Within HSE06, PrFeO4 (praseodymium iron oxide) in Cmc2_1 (remark: 4f levels left out) is found to have a computed band gap Eg of 0.50 eV.
Within r²SCAN+rVV10, Na3AgGeTe4 in P-43n is found to have a computed band gap Eg of 1.01 eV.
Within r2SCAN, ordered Ge0.5Si0.5C in P-4m2 is found to have a computed band gap Eg of 1.80 eV.
AsCuGeSiTe in P2_1/c was studied in r2SCAN, where its computed band gap Eg equals 0.00 eV.
intermetallic PdAu3Be4 in Im-3m was studied in r2SCAN, where its computed band gap Eg equals 0.00 eV.
Within HSEsol, ordered In0.25Al0.75N in Pmn2_1 is found to have a computed band gap Eg of 4.04 eV.
BeGeLa2O6 in Fm-3m was studied in HSE06, where its computed band gap Eg equals 5.03 eV.
ZnRh2Te4 in Fd-3m was studied in r²SCAN+rVV10, where its computed band gap Eg equals 0.13 eV.
Within r2SCAN, ZrNiH3 in Cmcm is found to have a computed band gap Eg of 0.00 eV.
Within r²SCAN+rVV10, Al2C3N6 in R-3c is found to have a computed band gap Eg of 3.39 eV.
wurtzite AlSb was studied in G0W0 with spin-orbit coupling, where its computed band gap Eg equals 1.69 eV. In the lab, AlSb (phase not stated) shows a band gap of 1.6 eV (indirect, conduction minimum near X).
Within PBE0, Ca2Ti3O8 (calcium titanium oxide) in C2/m is found to have a computed band gap Eg of 5.24 eV.
intermetallic Ba3CaMg5Bi6 in Cm was studied in r2SCAN, where its computed band gap Eg equals 0.37 eV.
ZrSn3O8 (zirconium tin oxide) in P2/m was studied in r2SCAN, where its computed band gap Eg equals 2.34 eV.
Within HSE06, FNb3O7 in Cmm2 is found to have a computed band gap Eg of 3.36 eV. In experiments on FNb3O7 (Cmmm), the band gap is 3.39 eV (powder, UV-Vis diffuse reflectance).
Within HSE06, O16Po7Th in Fm-3m is found to have a computed band gap Eg of 2.43 eV.
Within HSE06, β-O5PV is found to have a computed band gap Eg of 3.42 eV.
ordered KTa0.5Nb0.5O3 in R3m was studied in DD-RSH-CAM with spin-orbit coupling, where its computed band gap Eg equals 4.47 eV. As measured, KTa0.5Nb0.5O3 (alloy) has a band gap of 3.6 eV.
Within HSE06, SiTe2 in I-42d is found to have a computed band gap Eg of 1.75 eV.
Ba5Hf4S13 (barium hafnium sulfide) in I4/mmm was studied in HSEsol, where its computed band gap Eg equals 1.26 eV.
Within r2SCAN, CaLaO4 in Cm is found to have a computed band gap Eg of 0.19 eV.
full-Heusler LiPd2Si was studied in r2SCAN, where its computed band gap Eg equals 0.00 eV.
Within HSE06, Cu2CdGeSe2S2 in C2 is found to have a computed band gap Eg of 1.20 eV.
Ba2FO4RbTi in I4/mcm was studied in HSE06, where its computed band gap Eg equals 5.27 eV.